| Compound | Symmetry | Case | Method | Remark | Result | measured |
|---|---|---|---|---|---|---|
| strontium sulfide SrS$_3$ | Aea2 | - | r2SCAN | - | theoretical density 3.03 g cm⁻³; energy relative to competing phases 32 meV/atom; cohesion energy 3.86 eV atom⁻¹ | - |
| thallium neodymium telluride TlNdTe$_2$ | R$\bar{3}$m | - | a fit to the RPA's screening (on r2SCAN's bands) | - | inverse screening length 1.15 Å⁻¹ | - |
| samarium scandium oxide SmScO$_3$ | Pnma | - | r2SCAN+rVV10 | - | volume 13 Å3/atom | volume 12.70 Å³/atom (diffraction) |
| dysprosium indium telluride Dy$_2$InTe | R$\bar{3}$m | - | r2SCAN+rVV10 | - | theoretical density 8.19 g cm⁻³; energy relative to competing phases 89 meV/atom; electronic DOS g(E$_F$) 0.37 per eV per atom | - |
| strontium hafnium sulfide Sr$_2$HfS$_4$ | Pbam | - | r2SCAN+rVV10 | - | volume 25 Å3/atom | - |
| hafnium tungsten oxide HfW$_4$O$_{12}$ | I4/mmm | - | r2SCAN+U | - | computed minimum direct band gap 0.58 eV | - |
| Bi2Ga4S9 | P21/m | - | HSE06+D3 | - | magnetic moment 0.0 μB/atom | - |
| barium strontium zirconium oxide BaSrZr$_2$O$_6$ | P4/mmm | - | HSE06 with spin-orbit coupling where it matters, over all directions | - | effective mass of electrons 0.58 mₑ | - |
| intermetallic Hf$_2$Zr$_2$Al$_3$ | P6/mmm | - | r2SCAN | - | B$_0$ 119 GPa | - |
| Sc4AgCd3 | P4/mmm | (118) surface | r2SCAN | - | surface energy σ 1.3 J/m2 | - |
| intermetallic Ca$_3$Ga$_3$Al$_2$(010) surface | Cmcm | - | r2SCAN | - | adsorption energy of intact CH$_4$ (r²SCAN) -0.16 eV | - |
| cesium aluminum oxide CsAlO$_2$ | Fd$\bar{3}$m | - | r2SCAN+rVV10 | - | magnetic moment 0.0 μB/atom | - |
| copper sulfide Cu$_7$S$_4$ | Pnma | - | HSE06 | - | magnetic moment 0.0 μB/atom | - |
| intermetallic ErFeIr(211) surface | Imma | - | r2SCAN | - | work function Φ 3.6 eV | - |
| orthorhombic NdAg6Zn6 | Immm | - | r2SCAN | 4f moments left out | magnetic moment 0.0 μB/atom | - |
| zircon-type HfSiO$_4$ | - | ion: Cu, by: interstitial, directions: 1 | a search for hops corrected in HSE06 (with a learned potential, which alone relaxed some or all structures) | - | lowest barrier to long-range interstitial Cu migration with the HSE06 hybrid functional 0.019 eV | - |